Task: estimate the r2SCAN result for the AlCrTa2O8(1 0 0) surface (Imm2).
Answer: surface energy 1.12 J/m²

Q: What does r2SCAN+rVV10, against HSE06's band edges give for Ge on the As site in Al7As4PS3 (Pmc21)?
A: The dopant acceptor level above the valence-band top is 0.67 eV and the defect's deepest level, from the nearer band edge is 0.67 eV.

Q: What does r2SCAN give for a (0 0 1)-oriented surface of La2Si2O7 (lanthanum pyrosilicate) (P21/m)?
A: The surface energy is 0.83 J/m².

Task: estimate the r2SCAN result for W3ReGa (P4/nmm).
Answer: formation energy -0.05 eV per atom

Q: What does r2SCAN give for the LuZr2Pt3Sn2Bi(0 5 1) surface (Imm2) (remark: may be polar)?
A: The surface energy is 1.61 J/m².

Q: What does r2SCAN give for PrCuO2 (R-3m)?
A: The density is 5.57 g/cm³ and the energy above competing phases is 36 meV/atom.

Q: What does r2SCAN give for V4Au2C3 (R-3m)?
A: The bulk modulus is 222 GPa.

Task: estimate the r2SCAN+rVV10 result for the (010) surface of K3SbO4 (P2/c).
Answer: surface energy 0.47 J/m²

Task: estimate the r2SCAN result for the LiPb3SiSe4Cl3(10-10) surface (P63) (another cut).
Answer: surface energy 0.22 J/m²

Task: estimate the rev-vdW-DF2 result for BiSeI (bismuth selenide iodide) (P3m1).
Answer: volume 34.6 Å³ per atom
In experiments on BiSeI (Pnma), the volume is 32.34 Å³/atom (293 K, diffraction).

Task: estimate the r2SCAN+rVV10 result for BiMg2O3(OH)3 (Cm).
Answer: density 4.92 g/cm³ and cohesive energy 4.23 eV/atom

Q: What does r2SCAN give for the (110) surface of Mg6Hf9N16 (I-42m)?
A: The surface energy is 1.38 J/m².

Q: What does r2SCAN give for Sr2AgTcO6 (P21/c)?
A: The shear modulus is 30 GPa and the Young's modulus is 83 GPa.

Task: estimate the r2SCAN result for BePdI4 (Ibam).
Answer: volume 40.6 Å³ per atom

Q: What does RPBE give for a (1 0 0)-oriented surface of Cu3P (tricopper phosphide) (I-43d) (remark: on (100), next to Cu)?
A: The barrier to splitting adsorbed O2 in RPBE is 0.14 eV, the transition-state energy for splitting O2 in RPBE is -0.75 eV and the energy of O2's fragments side by side in RPBE is -2.84 eV.

Task: estimate the r2SCAN result for Na2SrBr4 (Pbam).
Answer: net magnetic moment 0.00 μB per atom

Q: What does HSE06 give for Ga3O3N (R-3m)?
A: The calculated least direct gap is 3.39 eV and the calculated band gap with spin-orbit coupling is 3.39 eV.

Task: estimate the r2SCAN result for Hf2Ni3Pd3 (P3m1).
Answer: shear modulus 91 GPa and Young's modulus 237 GPa

Task: estimate the r2SCAN+rVV10, against HSE06's band edges result for an interstitial H atom in Be4Sb2Te3 (I41/amd).
Answer: defect's donor level, below the conduction-band bottom 1.10 eV, defect's acceptor level, above the valence-band top 0.38 eV, defect's deepest level, from the nearer band edge 0.38 eV and formation energy of interstitial H⁺ at the valence-band top 1.53 eV

Q: What does r2SCAN+U+rVV10 give for Tl23Cu8RuBr48 (P-1)?
A: The volume is 29.2 Å³ per atom.

Task: estimate the r2SCAN result for the Ca3IrN(1 1 0) surface (Cmcm).
Answer: work function 2.52 eV

Q: What does HSE06, as a correction to r2SCAN give for the LaSc(BO3)2(01-12) surface (R-3) (against: SiC)?
A: The ionisation energy by HSE06 is 8.68 eV and the electron affinity by HSE06 is 2.03 eV.

Q: What does r2SCAN give for Mn4Pt12B (Im-3m)?
A: The shear modulus is 67 GPa and the Young's modulus is 181 GPa.

Task: estimate the r2SCAN+rVV10 result for the (111) surface of Ba4SiN4 (P-43n) (remark: may be polar).
Answer: surface energy 0.69 J/m²